- zirconium nitride Zr3N (space group R-3c, No. 167): DFT-r2SCAN N(EF) 0.78 per eV per atom
- rubidium sodium tin fluoride RbNaSnF6 (space group P-31c, No. 163): DFT-r2SCAN electron DOS effective mass 0.73 m0, Nc at 300 K 1.6e+19 cm^-3, energy difference between the first and second conduction bands 0.51 eV, hole DOS effective mass 40 m0, Nv at 300 K 6.4e+21 cm^-3, valence-band separation Ev1 − Ev2 0.00 eV
- NiAsSe (space group Pca21): DFT-r2SCAN mean Bader charge on nickel atoms 0.28 e, mean Bader charge on arsenic atoms 0.09 e, mean Bader charge on selenium atoms -0.38 e
- CuNi2Mn3(PO4)6 (space group P1, No. 1): r²SCAN+U copper site moment 0.80 μ_B
- NaCr2AmO8 (space group I-4m2): DFT-r2SCAN electron DOS effective mass 13 m0, Nc at 300 K 1.2e+21 cm^-3, ΔE to next CB (same spin) 0.05 eV, separation between Ec↑ and Ec↓ 0.36 eV, valence-band hole effective mass 13 m0, hole DOS effective mass 9.1 m0
- La2Au4Zn3Sn intermetallic (space group P-4m2, No. 115): DFT-r2SCAN optical reflectivity R at 450 nm 48 %, optical reflectivity R at 550 nm 62 %, optical reflectivity R at 633 nm 67 %, optical reflectivity R at 650 nm 67 %
- CoFe2(AsO4)2(OH)2·4H2O (space group P21/c): r²SCAN+U closest H–O contact distance 0.97 Å, closest As–O contact distance 1.67 Å, closest Fe–O contact distance 1.98 Å, closest Co–O contact distance 2.03 Å
- VMoNi2 intermetallic (space group P4/mmm, No. 123): DFT-r2SCAN unscreened free-electron (Drude) plasma energy 5.46 eV, smallest principal Drude plasma energy ħω_p 5.02 eV, lowest bulk plasmon energy 15.74 eV, plasmonic figure of merit −ε′/ε″ at 633 nm 0.13, solar absorptance αs (opaque) 34 %, T_lum (film thickness 10 nm) 15 %
- strontium palladium zinc germanide Sr2Pd4ZnGe3 (space group P-4m2, No. 115): DFT-r2SCAN calculated band gap 0.00 eV
- potassium sodium iodide K2NaI3 (space group Immm, No. 71): r²SCAN+rVV10 calculated band gap 4.38 eV
- C13H15FN2O3 (space group P-1, No. 2): r²SCAN+rVV10 electron effective mass me* at 4° to [01−1] 12 m0, conduction-band effective mass at 24° to the b direction 48 m0
- RuAg2Zn5 intermetallic (space group I4/mmm, No. 139): DFT-r2SCAN occupation n_4d per Ru atom 8.1, barycentre of the filled part of the Ru 4d band referenced to the Fermi energy -2.13 eV, occupation n_4d per Ag atom 9.9, barycentre of the filled part of the Ag 4d band referenced to the Fermi energy -5.45 eV, occupation n_3d per Zn atom 10, barycentre of the filled part of the Zn 3d band referenced to the Fermi energy -7.76 eV
- scandium zirconium tin carbide ScZr2SnC (space group P4/mmm, No. 123): DFT-r2SCAN optical reflectivity R at 450 nm 44 %, optical reflectivity R at 550 nm 45 %, optical reflectivity R at 633 nm 50 %, optical reflectivity R at 650 nm 50 %
- DySCl (space group P21/c): DFT-r2SCAN average Bader volume per Dy atom 15.6 Å³, average Bader volume per S atom 28.7 Å³, average Bader volume per Cl atom 29.2 Å³
- Sc6Rh5Au (space group Cmmm): DFT-r2SCAN unscreened free-electron (Drude) plasma energy 4.84 eV, smallest principal Drude plasma energy ħω_p 4.33 eV, lowest bulk plasmon energy 11.41 eV, plasmonic figure of merit −ε′/ε″ at 633 nm 0.53, solar absorptance αs (opaque) 40 %, T_lum (film thickness 10 nm) 50 %
- MnSnRuO6 (space group P42nm): r²SCAN+U shifted to the HSE06 gap real part of the refractive index at 589 nm with the electric field perpendicular to c 3.45, RI at 589 nm (along c) 3.99
- LaZr2Rh2 intermetallic (space group I4/mmm, No. 139): DFT-r2SCAN lightness in the CIE L*a*b* color space 77, CIELAB a* 1, CIELAB yellow-blue coordinate b* 3, CIELAB chroma C* 3
- MoF3 (space group R-3c): r²SCAN+U shifted to the HSE06 gap refractive index n (λ → ∞) 1.64, electronic part of the relative permittivity (εel) 2.70, n(589 nm) 1.67, long-wavelength Δn 0.021, birefringence at 589 nm 0.024, Abbe value 37
- ekanite (Ca2ThSi8O20): DFT-r2SCAN average volume per atom 13.6 Å^3/atom; vs experimental value: volume = 13.45 Å³/atom (diffraction)
- Y5Bi3 (space group P63/mcm): r²SCAN+rVV10 occupation n_4d per Y atom 2.2, barycentre of the filled part of the Y 4d band referenced to the Fermi energy -1.88 eV, occupation n_6s per Bi atom 1.6, barycentre of the filled part of the Bi 6s band referenced to the Fermi energy -11.58 eV, occupation n_6p per Bi atom 3.7, barycentre of the filled part of the Bi 6p band referenced to the Fermi energy -3.21 eV
- YSiF7 (space group P2_1, No. 4): DFT-r2SCAN average volume per atom 12.3 Å^3/atom
- radium cerium bromide RaCeBr4 (space group C2/c, No. 15): r²SCAN+U closest Ce–Br contact distance 3.15 Å, closest Ra–Br contact distance 3.40 Å
- Sc2NiIrGa4 intermetallic (space group Amm2, No. 38): DFT-r2SCAN optical reflectivity R at 450 nm 46 %, optical reflectivity R at 550 nm 51 %, optical reflectivity R at 633 nm 54 %, optical reflectivity R at 650 nm 54 %
- K2CeBr4F2 (space group C2/m, No. 12): r²SCAN+rVV10 mean Bader charge on potassium atoms 0.88 e, mean Bader charge on cerium atoms 2.28 e, mean Bader charge on bromine atoms -0.66 e, mean Bader charge on fluorine atoms -0.70 e